[r2SCAN] Mg9In4 (I4/m, tetragonal): unscreened plasma energy of the conduction electrons = 6.69 eV, minimum Drude plasma frequency over polarization directions = 6.53 eV, lowest volume plasmon energy E_p = 11.38 eV, localized surface plasmon resonance quality factor −ε_1/ε_2 at 633 nm = 1.9, percentage of solar radiation absorbed by an opaque slab = 14 %, VLT (10 nm film) = 17 %
[HSE06] C6H10N4O8S2Zn (P-1): computed bandgap energy = 6.19 eV
[r2SCAN] Mg2Ni2Ga (C2/c, monoclinic): average Bader volume of Mg = 6.2 Å³, average Bader volume of Ni = 21.4 Å³, average Bader volume of Ga = 20.1 Å³
[r2SCAN] NpGa2 (P6/mmm, hexagonal): maximum sphere-projected spin moment = 3.86 μ_B; vs measured: ordered moment 2.39 μB (for Np, Mössbauer spectroscopy and magnetization)